Calculated properties

## Tl2CdSnSe4 [I-42m, No. 121]
r²SCAN results
E_f: -0.6 eV/atom

## wurtzite CdS
AM05 results
C33: 92.9 GPa
C44: 16.1 GPa
C66: 18.1 GPa
experimental value: C33 93.9 GPa (hexagonal (6mm), single crystal), C44 15.04 GPa (wurtzite), C66 16.3 GPa

## LaAgSb2 [P4/nmm, No. 129]
revPBE results
E_f: -0.7 eV/atom

## NaV2O5 [Pmmn, No. 59]
LDA results
a-axis length: 3.557 Å
unit-cell parameter b: 11.120 Å
lattice parameter c: 4.522 Å
experimental value: a = 3.61, b = 11.311, c = 4.8 Å (295 K, diffraction, on the paper's own axes)

## Ba3P3O10Cl [Pca21, No. 29]
vdW-DF2 results
E_f: -2.8 eV/atom

## Ag2CrO4 [Pnma]
BEEF-vdW results
volume: 15 Å3/atom
experimental value: volume 13.99 Å³/atom (diffraction)

## L12 ScAl3 [Pm-3m]
r2SCAN+D3 results
modulus of elasticity in shear (isotropic): 84.2 GPa
E_iso: 196 GPa
orientation-averaged Poisson's ratio: 0.165
C11: 205 GPa
C12: 43.9 GPa
C13: 43.9 GPa
experimental value: shear modulus 68 GPa (L1_2, 298 K), Young's modulus 164.2 GPa (polycrystal, ultrasonic pulse echo), Poisson's ratio 0.201

## hcp Ho [P63/mmc]
LDA results
remark: 4f moments left out
spin contribution to the Ho magnetic moment: 0.00 Bohr magnetons
experimental value: ordered moment 9.7 μB (for Ho, neutron diffraction)

## BaMn2Sb2 [I4/mmm, No. 139]
r²SCAN results
cohesive energy per atom: 3.47 eV/atom

## Ca2CuO3 [Immm]
r2SCANh results
E_f: -2.4 eV/atom

## spinel HgCr2S4
PBE+U results
remark: the highest polar mode's
zone-center transverse-optic mode frequency ωTO: 346 1/cm

## chalcopyrite ZnSiP2
BEEF-vdW results
modulus of elasticity in shear (isotropic): 54.5 GPa
E_iso: 134 GPa
orientation-averaged Poisson's ratio: 0.232
C11: 134 GPa
C12: 54.8 GPa
C13: 60.2 GPa

## A15 Ti3Ir
r2SCAN+D4 results
a-axis length: 4.992 Å
experimental value: a = 5.009 Å (A15)

## Heusler Rh2MnSn [Fm-3m, No. 225]
AM05 results
volume: 15 Å3/atom
experimental value: volume 15.27 Å³/atom (diffraction)

## Ba3MgNb2O9 [P-3m1, No. 164]
PBE0 results
static dielectric constant: 41
experimental value: static permittivity 32 (microwave measurement)

## Th7Rh3 [P63mc, No. 186]
BEEF-vdW results
E_f: -0.6 eV/atom
experimental value: formation enthalpy -757.3 kJ/mol (hexagonal, 298 K)

## B11 ZrAg [P4/nmm]
revPBE+D3 results
E_f: -0.1 eV/atom

## Ruddlesden-Popper Ba2ZrS4
r2SCAN+rVV10 results
computed energy band gap: 0.9 eV

## NaYTe4O10 [P42/nbc], on the r2SCAN structure
HSE results
computed energy band gap: 4.5 eV

## C15 NbCo2 [Fd-3m]
vdW-DF-cx results
net magnetization: 0.0 μB/atom

## PtHg2 [P4/mmm, No. 123]
vdW-DF-cx results
E_f: -0.1 eV/atom
experimental value: formation enthalpy -44.4 kJ/mol, or -0.1534 eV/atom (quoted)

## zinc blende BP
r2SCANh results
ΘD: 1109 K
experimental value: Debye temperature 985 K

## EuGa2Se4 [Fddd, No. 70]
r2SCAN+rVV10 results
volume: 26 Å3/atom
experimental value: volume 26.18 Å³/atom (diffraction)

## scheelite-type BaMoO4 [I41/a, No. 88]
rev-vdW-DF2 results
volume: 17 Å3/atom
experimental value: volume 16.67 Å³/atom (298 K, diffraction)

## BaCu2GeS4 [P3121, No. 152]
vdW-DF2 results
computed smallest direct gap: 1.40 eV
experimental value: band gap 2.49 eV (UV-vis diffuse reflectance)

## GdB6 [Pm-3m]
r²SCAN results
volume: 10 Å3/atom
experimental value: volume 9.93 Å³/atom (diffraction)

## pyrite-type MnS2
vdW-DF3-opt2 results
spin contribution to the Mn magnetic moment: 1.04 Bohr magnetons
experimental value: ordered moment 5 μB (for Mn, 4.2 K)

## Pb3Bi(PO4)3 [Cc, No. 9]
MS2 results
a-axis length: 10.395 Å
unit-cell parameter b: 14.675 Å
lattice parameter c: 8.991 Å
β angle: 125.25 deg

## LaNiO2 [P4/mmm]
rVV10 results
volume: 14 Å3/atom

## YCrO4 [I41/amd]
revTPSS results
volume: 13 Å3/atom
experimental value: volume 13.17 Å³/atom (diffraction)

## zircon-type YAsO4 [I41/amd]
LDA results
volume: 13 Å3/atom
experimental value: volume 12.40 Å³/atom (diffraction)

## cubic perovskite CsCaCl3 [Pm-3m]
vdW-DF3-opt2 results
computed energy band gap: 5.3 eV